Formula	Space group	System	Method	Remark	Result	expt.
Zr4Co3NiSi4	#121	biaxially strained by +0.5% in the (001) plane	DFT-PBEsol	-	lattice parameter a 5.786 Å; unit-cell parameter c 11.46 Å; crystallographic density D_x 6.168 g/cm^3; avg. NN distance r_NN 2.489 Å; shortest center-to-vertex distance in the Co coordination polyhedron 2.483 Å; distance from Co to its farthest first-shell neighbor 2.500 Å	-
monoclinic BaBiO3	#12	uniaxial strain ∥ [001]: +3%	PET-OMat-S (machine-learned potential)	-	cell volume per atom 17.4 A^3/atom	unstrained BaBiO3 (C2/m): volume 16.42 Å³/atom (diffraction)
AuBiO2	#194	-	hybrid DFT (HSE06)	-	cell volume per atom 18.4 A^3/atom	-
Mn4FeIr3	#139	-	DFT-PBEsol	-	cell volume per atom 12.8 A^3/atom	-
PtAgRu6	P2/m	-	DFT-PBEsol	-	mean Pt-site bond distance (CN = 12) 2.738 Å	-
Ti6AlGa2N3	#15	-	PET-OMat-S (machine-learned potential)	-	formation enthalpy -1.18 eV/atom	-
Sn6H14O5	C2	at 3 GPa	rVV10	-	m_h* (harmonic average over directions) 0.957 m0	-
TiGeO4	#65	-	DFT-PBEsol	-	computed E_g^dir 1.213 eV	-
FeB-type MnB	-	ferromagnetic alignment	DFT-PBEsol	-	cell volume per atom 8.1 A^3/atom	MnB (Pnma): volume 8.59 Å³/atom (300 K, diffraction)
RaPbCl6	R-3	on the lattice of RaSnCl6	DFT-PBEsol	doubtful	m_h* (harmonic average over directions) 1.915 m0	-
FeCo2Ni2	R3m	-	PBEsol+DMFT	-	largest lasting magnetic moment of any d shell in the paramagnetic regime 1.544 μ_B; max. instantaneous d moment 2.270 μ_B; m*/m_band 2.434	-
Hf4AuAsO2	#187	-	DFT-PBEsol	-	formation enthalpy -1.50 eV/atom	-